First-principles data

Ru₃IrNi₂Al₆ [P4mm]; DFT-PBEsol; unit-cell parameter a: 4.154 angstrom; c: 8.899 angstrom
dipotassium triselenide [Cmc2₁]; r2SCAN+D3(BJ) (remark: doubtful); total (electronic + ionic) dielectric constant: 8.6
TiNb2TaC4 [P2/m], W substituting for Ta, 1 in 4; r2SCAN+D3(BJ)+SOC (remark: doubtful: it includes the strain energy of another functional's geometry); substitution energy: 1.78 eV
ordered Hf₀.₅Zr₀.₅O₂ [I-4m2], (100) surface plane, slab thickness = 8.0 Å; DFT-PBE; electron affinity χ: 2.73 eV
BeCdSn₂P₄ [I-4], (100) surface plane, slab thickness = 14.2 Å; DFT-r2SCAN; computed Eg^dir: 0.326 eV
SrZn₂Sb₂ [P-3m1]; PBE+D3; electronic DOS in a window of about ±0.4 eV centered on the Fermi energy: 0.060 states/eV per atom
B4 magnesium sulphide; DFT-PBEsol; atomic volume: 22.5 A^3/atom; vs measured: MgS (Fm-3m): volume 17.61 Å³/atom (diffraction)
HfZrTi₂O₈ [C222], neutral titanium vacancy (V_Ti), calculated in a cell of 36 atoms; DFT-PBEsol; mean outward relaxation of the nearest neighbours around the defect: -0.071 angstrom; max. displacement of host atoms: 0.893 angstrom
Mg₂ZnO₃ [P-3m1], neutral oxygen vacancy (V_O) (next to 6 Mg), calculated in a cell of 24 atoms; revPBE; computed widest gap in the density of states around EF: 1.090 eV; computed E_LUMO − E_HOMO: 0.989 eV
MgHgZn₃S₅ [R3m], (11-20) surface plane, slab thickness = 5.8 Å; DFT-PBEsol; ionization potential: 5.88 eV
corundum-type In2O3 [R-3c], (0001) surface, 4.9 Å film; PBE+D3(BJ); electron affinity χ: 4.32 eV; vs measured: In2O3 (Ia-3): electron affinity 4.5 eV
Nb₃Ag [P2/m], neutral silver vacancy (V_Ag), calculated in a cell of 32 atoms; DFT-PBEsol; electronic DOS in a window of about ±0.4 eV centered on the Fermi energy: 0.877 states/eV per atom
InGa₃Se₂S₂ [P3m1]; PBE+D3(BJ); unit-cell parameter a: 3.747 angstrom; c: 15.95 angstrom
Na₂CuAgCo₄O₈ [P-1]; revPBE (remark: doubtful); electron effective mass: 1.42 mₑ
Li2O [Fm-3m], (111) surface, 10.6 Å film; rigid-ion Morse (force field); surface energy σ: 0.65 J/m2
Mg₂CdZn₂Te₅ [Imm2], (010) surface plane, slab thickness = 8.9 Å; DFT (LDA); ionization potential: 5.64 eV
HfO2 [P42/nmc], under -3% of biaxial strain in the (001) plane; HSE06@PBE; computed widest gap in the density of states around EF: 6.323 eV; computed E_LUMO − E_HOMO: 6.323 eV; vs measured: unstrained HfO2 (phase not stated): band gap 5.9 eV
FeCoPt2 [Pmmm], (110) surface, 4.3 Å film; DFT-PBEsol; workfunction: 5.29 eV
MoN [P63/mmc]; DFT (LDA); electronic DOS in a window of about ±0.4 eV centered on the Fermi energy: 0.421 states/eV per atom
defect chalcopyrite HgIn2Te4 [I-4]; DFT-PBEsol; unit-cell parameter a: 6.232 angstrom; c: 12.40 angstrom; vs measured: a = 6.174 Å (tetragonal, chalcopyrite type)
Ga₂Al₂BiAs₃ [Fmm2]; DFT-PBEsol; electron effective mass: 0.03 mₑ
YScN₂ [P3m1], zirconium on the yttrium site (Zr_Y) (site 1 of 3), substituted fraction x = 1/9; DFT (LDA); computed E_LUMO − E_HOMO: 0.000 eV
In₇Bi [P-6m2], neutral indium vacancy (V_In) (site 3 of 3), calculated in a cell of 24 atoms; PBE+D3(BJ); electronic DOS in a window of about ±0.4 eV centered on the Fermi energy: 0.526 states/eV per atom
La₄Hf₃TiO₁₄ [R-3m]; DFT-PBEsol; calculated density: 7.584 g/cm^3; average distance from each atom to its closest neighbor: 2.107 angstrom; unit-cell parameter a: 7.498 angstrom; c: 18.39 angstrom; average distance from Hf to its 6 nearest neighbors: 2.076 angstrom; average distance from Ti to its 6 nearest neighbors: 1.988 angstrom
rock-salt lead(II) telluride [Fm-3m], (001) surface plane, slab thickness = 6.4 Å; DFT-PBEsol (remark: doubtful: the k-points may have missed a band edge, or a crossing of bands); ionization potential: 4.45 eV; vs measured: PbTe (Fm-3m): ionisation energy 4.9 eV (photoemission threshold)
KAgIn₂Se₂ [P-3m1], (11-20) surface plane, slab thickness = 4.1 Å; SevenNet-0 (machine-learned potential); surface energy σ: 0.24 J/m2
β-gold monoselenide, (010) surface plane, slab thickness = 7.5 Å; DFT-PBE; electronic DOS in a window of about ±0.2 eV centered on the Fermi energy: 0.489 states/eV per atom
Li₆VBr₂Cl₆ [Fm-3m]; DFT (LDA); harmonic mean of the directional hole effective masses: 4.893 mₑ; maximum atom-resolved spin moment: 2.539 μ_B; mixing energy relative to Li₆VCl₈ and Li₆VBr₈ in the Fm-3m structure: 14.35 meV per atom
Co₂HfSi₂ [I4/mmm]; RPBE; electronic DOS in a window of about ±0.4 eV centered on the Fermi energy: 0.533 states/eV per atom
AlIn2Ga9N12 [P31m]; HSE06@PBE; computed electronic band gap: 2.74 eV
cobalt monoaluminide [R-3m]; DFT (LDA); electronic DOS in a window of about ±0.2 eV centered on the Fermi energy: 0.971 states/eV per atom; Fermi-surface average of vF: 3.342 10⁵ m/s; spin polarization around the Fermi energy: -12.40 %; maximum atom-resolved spin moment: 0.516 μ_B
wolfram, (001) surface slab, roughly 14 Å in thickness, outermost W sites occupied by Ti; DFT-PBE; average distance from each atom to its closest neighbor: 2.730 angstrom; vertical distance between the top and bottom atoms: 12.56 angstrom; nearest-neighbour distance from a substitution site to the rest of the slab: 2.708 angstrom